DFT results

formula  space group  case  functional  remark  result  experimental value
rutile-type iridium oxide  -  +1% uniaxial strain parallel to [001]  DFT (PBEsol)  -  mean atomic volume 11 A^3/atom  unstrained IrO2 (P42/mnm): volume 10.68 Å³/atom (diffraction)
ZrMoN2  P-6m2  -1% biaxial strain in the (10-10) plane  r2SCAN+rVV10  doubtful  mean Fermi speed 2.574 10⁵ m/s  -
LaTaO$_{4}$ (lanthanum tantalate)  I$\bar{4}$m2  -  DFT (PBE)  -  density ρ 6.454 g/cm3; mean distance to the closest neighbouring atom 2.052 Å; unit-cell edge length a 4.051 Å; c lattice constant 12.04 Å; average of the 4 shortest interatomic distances from the La site 2.268 Å  -
La$_{2}$Zn$_{2}$CrO$_{7}$  P$\bar{4}$2$_{1}$m  -  DFT (r2SCAN)  -  largest local spin magnetic moment μ$_{spin}$ 1.860 μB  -
MoCoB  Pnma  biaxial ε$_{∥}$ = -1%, (010) plane  LAK  -  mean atomic volume 10 A^3/atom  unstrained MoCoB (Pnma): volume 10.39 Å³/atom (diffraction)
LaYS3  P3m1  -  DFT (PBE)  -  C$_{13}$ 48.82 GPa; C$_{33}$ 63.99 GPa; C$_{44}$ 35.81 GPa  -
In$_{3}$P$_{2}$As  C222  -  PET-OMat-S (machine-learned potential)  -  mean atomic volume 27 A^3/atom  -
AuAgHg$_{2}$  Pmm2  biaxial ε$_{∥}$ = -0.75%, (001) plane  DFT (r2SCAN)  doubtful: it includes the strain energy of another functional's geometry  energy relative to the unstrained structure 1.923 meV/atom  -
ordered Ge$_{0.25}$Si$_{0.75}$C  Pmm2  biaxial ε$_{∥}$ = -1%, (001) plane  GFN1-xTB (tight binding)  doubtful: it relaxed to a cell whose proportions differ from the given one's by over 8%  mean atomic volume 12 A^3/atom  -
Co6TaGeSi  P-6  -  DFT (r2SCAN)  -  DOS near E$_{F}$ (about ±0.2 eV) 0.721 states/eV per atom; spin polarization near the Fermi level -60.93 %; largest local spin magnetic moment μ$_{spin}$ 0.978 μB  -
Pd4GeSi  P-6  -2.25% biaxial strain in the (0001) plane  DFT (r2SCAN)  -  DOS near E$_{F}$ (about ±0.4 eV) 0.214 states/eV per atom; energy relative to the unstrained structure 7.574 meV/atom; average in-plane stress (tensile positive) -3.984 GPa  -
Mg$_{2}$ZnO$_{3}$  P$\bar{3}$m1  -  DFT (r2SCAN)  -  mean atomic volume 11 A^3/atom  -
Ba$_{2}$S$_{3}$  I4$_{1}$md  -  PBE+D3  -  Voigt–Reuss–Hill shear modulus 14.29 GPa; E$_{Hill}$ 37.71 GPa; C$_{11}$ 66.50 GPa; C$_{12}$ 2.83 GPa; C$_{13}$ 27.66 GPa  -
Ta$_{2}$O$_{5}$ (tantalum pentoxide)  Pmmn  biaxial ε$_{∥}$ = +2.25%, (010) plane  DFT (PBE)  -  maximum distance from Ta to its first-shell neighbors 2.184 Å; ε$_{⊥}$ (normal to the (010) plane) -1.791 %  -
YSc2N3  Immm  +0.5% uniaxial strain along [100]  DFT (r2SCAN)  -  mean atomic volume 13 A^3/atom  -
rock-salt AgBr  Fm-3m  -  PBE+D3(BJ)+SOC  -  mean atomic volume 23 A^3/atom  volume 24.07 Å³/atom (diffraction)
PdCo$_{5}$  P$\bar{6}$m2  biaxial ε$_{∥}$ = -1.2%, (11$\bar{2}$0) plane  DFT (PBE)  -  net magnetic moment μ 1.4 μ_B/atom  -
ordered Sn$_{0.125}$Ge$_{0.125}$Si$_{0.75}$  R3m  -  MACE-MPA-0 (machine-learned potential)  -  mean atomic volume 22 A^3/atom  -
Fe$_{5}$W$_{3}$  Im$\bar{3}$m  -  WC  -  DOS near E$_{F}$ (about ±0.2 eV) 1.070 states/eV per atom; spin polarization near the Fermi level 32.39 %; largest local spin magnetic moment μ$_{spin}$ 2.412 μB  -
In2GaAlO6  P-6m2  -2.25% biaxial strain in the (0001) plane  DFT (r2SCAN)  -  m$_{e}$* 0.28 m_e  -
YAl$_{3}$Ga$_{2}$N$_{6}$  P3m1  -  PET-OMat-S (machine-learned potential)  -  mean atomic volume 10 A^3/atom  -
Ge  -  sheet  revPBE+D3(BJ)  -  DOS near E$_{F}$ (about ±0.2 eV) 0.177 states/eV per atom  -
Sn2ZrSiO6  Amm2  -  DFT (PBE)  -  mean atomic volume 14 A^3/atom  -
NbV  Cmmm  +1.5% shear deformation between [100] and [001]  DFT (PBEsol)  without LO-TO splitting  highest-frequency Γ mode without LO–TO splitting 228 cm-1  -